First-principles data

1. rutile GeO₂(001) (P4₂/mnm), 4.3 Å film: PBE0@PBE computed electronic band gap 2.89 eV; vs experiment: bulk GeO2 (rutile, P42/mnm): band gap = 4.68 eV
2. ordered Cs₂.₅Rb₀.₅AuGe₄ (Pm): HSE06@PBE computed electronic band gap 1.30 eV
3. In3PAs2 (Imm2), (010) surface, 12.7 Å film: HSE06 computed electronic band gap 1.59 eV; vs experiment: bulk In3PAs2 (alloy, F-43m): band gap = 0.7 eV (0 K, transmission edge and photoluminescence)
4. ordered Mg₀.₂₅Zn₀.₇₅O(11-20) (P3m1), 8.2 Å film: HSE06@PBE computed electronic band gap 3.35 eV; vs experiment: Mg0.25Zn0.75O (alloy, P63mc): band gap = 3.83 eV (film, optical absorption)
5. hexagonal Pt₂Si(10-10), 11.2 Å film: vdW-DF2 computed electronic band gap 0.00 eV
6. MoSSe (Pnma), two-dimensional structure, 1 layer: HSE06@PBE computed electronic band gap 2.06 eV; vs experiment: MoSSe (P3m1): optical gap = 1.78 eV (film, 1 layer, 0 K, photoluminescence of the neutral exciton)
7. 2H-Te₂W (P6₃/mmc), two-dimensional structure, 3 layers: rev-vdW-DF2 computed electronic band gap 0.89 eV; vs experiment: Te2W (6-layer polytype, Pmn21): band gap = 0.03 eV (film, doped, 2 layers, 10 K, ARPES)
8. GaLi₂ (Cmcm): SCAN computed electronic band gap 0.00 eV
9. GeHfO₄ (I4₁/a): HSE06@PBE computed electronic band gap 6.24 eV
10. NiTiCl6 (R3), sheet, 1 layer: rev-vdW-DF2 computed electronic band gap 1.22 eV
11. ordered NbAs₀.₅P₀.₅(100) (Imm2), 5.1 Å film: PBE computed electronic band gap 0.00 eV
12. In4AlP4Sb (Cm): PBEsol (remark: doubtful: the gap is so narrow that the bands may be crossed or inverted) computed electronic band gap 0.04 eV